r²SCANh run on GeNb2O5S (space group Cc) finished: computed Eg^dir = 1.86 eV, computed band-gap energy (incl. SOC) = 1.73 eV, theoretical density = 4.79 g cm⁻³, E_compound − E_competing phases = 114 meV atom⁻¹
HSE06 run on NaSbTe2 (space group R-3m) finished: computed Eg^dir = 1.45 eV, computed band-gap energy (incl. SOC) = 0.97 eV [experiment: NaSbTe2 (alloy, Fm-3m): band gap 0.47 eV]
HSE06 run on AgZnInTe3 (space group Cm) finished: computed Eg^dir = 1.01 eV
HSE06 run on calcium telluride (space group Pm-3m) finished: computed Eg^dir = 0.37 eV
HSE06 run on Ge2O3 (space group R-3c) finished: computed Eg^dir = 3.50 eV, theoretical density = 3.72 g cm⁻³, E_compound − E_competing phases = 74 meV atom⁻¹
HSE06 run on Rb5Li8Mg6H8F17 (space group Amm2) finished: computed Eg^dir = 6.84 eV, computed band-gap energy (incl. SOC) = 6.84 eV
HSE06 run on thorite (thorium silicate) finished: computed Eg^dir = 7.00 eV
HSE06 run on BaPtP2O7 (space group Pnna) finished: computed Eg^dir = 4.29 eV, computed band-gap energy (incl. SOC) = 4.18 eV